Calculated properties

Calculations on a 2D sheet of HfSe2 (hafnium selenide) with DFT-LDA yield a calculated widest gap near the Fermi level of 0.476 eV and a calculated gap between filled and empty levels of 0.476 eV.
With rev-vdW-DF2, we obtain for SnPbO2 (P4/nmm) a calculated widest gap near the Fermi level of 0.687 eV and a calculated gap between filled and empty levels of 0.687 eV.
Calculations on a neutral oxygen vacancy defect (next to 1 Ta) in wolframite TaInO4 (No. 13) (supercell size: 24 atoms) with HSE06@PBE yield a calculated widest gap near the Fermi level of 2.992 eV and a calculated gap between filled and empty levels of 2.992 eV.
Calculations on a neutral sulfur vacancy defect (site 4 of 4) in Zn5S4Se (No. 8) (supercell size: 30 atoms) with HSE06@PBE yield a calculated widest gap near the Fermi level of 2.415 eV and a calculated gap between filled and empty levels of 2.415 eV.
Calculations on aluminum-site iron in AlBN2 (No. 156) ((0001)-oriented, in-plane biaxial strain of -1.6%, 1 of 9 sites doped) with DFT (PBEsol) yield a calculated widest gap near the Fermi level of 1.562 eV and a calculated gap between filled and empty levels of 0.556 eV.
Calculations on a neutral gallium self-interstitial in Ga2S2Se (No. 9) (supercell size: 30 atoms) with DFT (PBE) yield a calculated widest gap near the Fermi level of 1.128 eV and a calculated gap between filled and empty levels of 0.000 eV.
With PBE0, we obtain for orthorhombic VCrO4 (remark: doubtful) a calculated widest gap near the Fermi level of 3.876 eV. As measured, it has a band gap of 2.62 eV (orthorhombic VCrO4-type (phase III), powder, 300 K, optical absorption).
Calculations on Al3AsSb2 (No. 44) with HSE06@PBE yield a calculated widest gap near the Fermi level of 1.562 eV and a calculated gap between filled and empty levels of 1.562 eV.
With PW91, we obtain for a neutral antimony-on-bismuth antisite defect (site 1 of 2) in a sheet of InBi2SbTe6 (supercell size: 20 atoms) a calculated widest gap near the Fermi level of 0.330 eV and a calculated gap between filled and empty levels of 0.330 eV.
With HSE03, we obtain for ScInN2 (scandium indium nitride) (No. 166) a calculated widest gap near the Fermi level of 1.942 eV and a calculated gap between filled and empty levels of 1.942 eV.
With PBE+U, we obtain for NiO (nickel oxide) (No. 166) a calculated widest gap near the Fermi level of 2.673 eV and a calculated gap between filled and empty levels of 2.673 eV. In the lab, NiO (R-3m) shows a band gap of 3.5 eV (4 K, optical reflectivity).
With HSE03, we obtain for antimony-site silicon in LiZnSb (lithium zinc antimonide) (No. 216) (on 1 of 8 sublattice sites) a calculated widest gap near the Fermi level of 0.997 eV and a calculated gap between filled and empty levels of 0.000 eV.
Calculations on Bi substituting for Sn (site 2 of 2) in SnC (P63mc) (1 in 16) with HSE03 yield a calculated widest gap near the Fermi level of 0.575 eV and a calculated gap between filled and empty levels of 0.000 eV.
With TPSS, we obtain for CsCd4As3 (cesium cadmium arsenide) (No. 123) a calculated widest gap near the Fermi level of 0.312 eV and a calculated gap between filled and empty levels of 0.312 eV.
Calculations on nitrogen-site oxygen (next to 2 Ge and 2 Hf) in Hf3Ge3N8 (No. 44) (on 1 of 16 sublattice sites) with r2SCAN meta-GGA yield a calculated widest gap near the Fermi level of 1.161 eV and a calculated gap between filled and empty levels of 0.000 eV.
Calculations on Sn3S5Se (No. 156) with PBE+D3 yield a calculated widest gap near the Fermi level of 0.791 eV and a calculated gap between filled and empty levels of 0.791 eV.
Calculations on a neutral copper-on-iodine antisite defect in gamma-CuI (No. 216) (supercell size: 32 atoms) with r2SCAN+D3(BJ) yield a calculated widest gap near the Fermi level of 1.816 eV and a calculated gap between filled and empty levels of 1.816 eV. When undoped CuI (F-43m) is measured, the band gap is 3.1 eV (approximate value).
Calculations on K3SbTe4 (No. 217) with B3LYP (remark: doubtful) yield a calculated widest gap near the Fermi level of 1.488 eV.
With DFT (PBE), we obtain for Cu2AlGaS4 (copper aluminum gallium sulfide) (No. 164) a calculated widest gap near the Fermi level of 0.925 eV and a calculated gap between filled and empty levels of 0.925 eV.
Calculations on InGa3N4 (P3m1) with PBE0 yield a calculated widest gap near the Fermi level of 2.575 eV and a calculated gap between filled and empty levels of 2.575 eV. When InGa3N4 (alloy, P63mc) is measured, the band gap is 2.55 eV (film, 105 nm, 295 K, optical transmission).
With DFT (PBEsol), we obtain for cadmium-site silver in CdP2 (cadmium phosphide) (No. 98) (with 25% silver) a calculated widest gap near the Fermi level of 0.565 eV and a calculated gap between filled and empty levels of 0.000 eV. In the lab, undoped CdP2 (P43212) shows a band gap of 2.02 eV (single crystal, 293 K).
With r2SCAN meta-GGA, we obtain for a neutral oxygen vacancy defect (site 2 of 4) in SnHfGe2O8 (No. 35) (supercell size: 24 atoms) a calculated widest gap near the Fermi level of 1.546 eV and a calculated gap between filled and empty levels of 1.546 eV.
With DFT (PBEsol), we obtain for In2AlAs3 (indium aluminum arsenide) (No. 119) a calculated widest gap near the Fermi level of 0.295 eV and a calculated gap between filled and empty levels of 0.295 eV.
Calculations on Cd3SeS2 (No. 36) with r2SCAN meta-GGA yield a calculated widest gap near the Fermi level of 1.433 eV and a calculated gap between filled and empty levels of 1.433 eV.